Computed values

According to GGA-PBE, rock-salt niobium(IV) carbide has a cell volume per atom of 11 Å^3/atom. Measurements on it find a volume of 11.16 Å³/atom (diffraction).

According to PBE+D3(BJ), SnCdO2 (space group P4mm) has a theoretical lowest direct bandgap of 1.108 eV.

At the GGA-PBEsol level, Zn2CdMg3Se6 (space group P3m1) shows a heat of formation of -0.9 eV per atom.

According to SevenNet-l3i5 (machine-learned potential), Os2P2NCl (space group Pc) (-2.25% [010] uniaxial strain) has a cell volume per atom of 14 Å^3/atom.

According to GGA-PBE, chalcopyrite silver gallium diselenide (space group I-42d) has a cell volume per atom of 26 Å^3/atom. In the lab, AgGaSe2 (I-42d) shows a volume of 24.26 Å³/atom (diffraction).

At the GGA-PBE level, Ge2Bi2Te5 (space group Cm) (+2% biaxial strain in the (100) plane) shows a d_max from Te to its first coordination shell of 3.515 Å and a strain perpendicular to the (100) plane of -0.865 %.

According to GGA-PBEsol, D019 SnNi3 (remark: doubtful) has a DOS within ~0.2 eV of E_F of 0.584 states/eV per atom.

At the r²SCAN level, Fe3AuNi8 (space group Pmmm) shows a cell volume per atom of 11 Å^3/atom.

At the DFT-LDA level, CoNiSi2 (space group Pmm2) (+1.5% shear strain between [001] and [010]) shows a DOS within ~0.2 eV of E_F of 0.452 states/eV per atom, a mean carrier speed at the Fermi energy of 3.360 10⁵ m/s, a maximum spin magnetic moment on a single atom of 0.000 μB, an E(ε) − E(0) of 1.215 meV/atom and a τ_shear of 2.375 GPa.

At the PBE+U+D3(BJ) level, AlInCu2O4 (space group P-3m1) (remark: without LO-TO splitting) shows a maximum zone-center phonon frequency (no LO-TO splitting) of 724 cm-1.

At the HSE06@PBE level, GaBNAs (space group P-6m2) (+2% uniaxial strain along [11-20], other dimensions held) shows a theoretical band gap E_g of 1.1 eV.

According to PET-OMat-S (machine-learned potential), VTiGe2 (space group Cmmm) has a heat of formation of -0.3 eV per atom.

At the MACE-MPA-0 (machine-learned potential) level, Fe3Co6InAl2 (space group Immm) (-1.2% biaxial strain in the (001) plane) shows a cell volume per atom of 12 Å^3/atom.

According to r²SCAN, GeFe2O4 (space group Fd-3m) ((110) biaxial strain, ε_∥ = +2.4%, ε_⊥ = 0) has a DOS within ~0.4 eV of E_F of 0.333 states/eV per atom, a spin polarisation in the vicinity of the Fermi level of -97.02 % and a maximum spin magnetic moment on a single atom of 3.647 μB. In the lab, GeFe2O4 (Fd-3m) shows an ordered moment of 3 μB (for Fe, give or take 0.1, in a non-coplanar order with six propagation vectors, by neutron diffraction, on a single crystal).

According to PET-MAD-S 1.6 (machine-learned potential), Li4AgF5 (space group R-3m) has a polycrystalline shear modulus in the Voigt-Reuss-Hill approximation of 17.15 GPa, a Hill-averaged Young's modulus of 47.78 GPa, an elastic stiffness coefficient c11 of 132.1 GPa, an elastic stiffness coefficient c12 of 47.35 GPa, an elastic stiffness coefficient c13 of 36.45 GPa and an elastic stiffness coefficient c33 of 163.5 GPa.

At the PBE+U level, Mn4CdO8 (space group R-3m) shows an a-axis lattice constant of 5.995 Å and a lattice parameter c of 16.62 Å.

According to Stillinger-Weber (force field), a 2D sheet of MoW2S4Se2 (+3% equibiaxial in-plane strain) has an E(ε) − E(0) of 22.29 meV/atom and an average in-plane stress σ_2D (+ tensile, − compressive) of 3.782 N/m.

At the GGA-PBEsol level, MgCu2-type Al2Lu shows a density of 6.733 g/cm³, a mean nearest-neighbor separation of 2.869 Å, an a-axis lattice constant of 7.673 Å and a mean bond length between the Lu site and its 16 nearest neighbours of 3.216 Å. As measured, it has a density of 6.552 g/cm³ (X-ray density) and a = 7.742 Å (powder XRD).

According to SevenNet-0 (machine-learned potential), Al2PAs (space group R3m) has an incompressibility of 79 GPa.

According to GGA-PBEsol, HgCdS2 (space group P63mc) (+2.25% shear strain between [0001] and [11-20]) (remark: doubtful: the gap is so narrow that the bands may be crossed or inverted) has a theoretical band gap E_g of 0.1 eV.

According to GGA-PBE, potassium hexachlorotantalate(IV) (space group Fm-3m) has a DOS within ~0.2 eV of E_F of 0.801 states/eV per atom.

At the PET-OMat-S (machine-learned potential) level, AgCu3Nb2 (space group R-3m) shows a heat of formation of 0.2 eV per atom.

At the PET-MAD-S 1.6 (machine-learned potential) level, Ca3Zr3In2N2 (space group P-4m2) shows a cell volume per atom of 20 Å^3/atom.

At the LAK level, RuTiSr2O6 (space group I4/m) (+1.6% (001) biaxial strain) shows a DOS within ~0.2 eV of E_F of 0.210 states/eV per atom, a spin polarisation in the vicinity of the Fermi level of -100 % and a maximum spin magnetic moment on a single atom of 1.490 μB.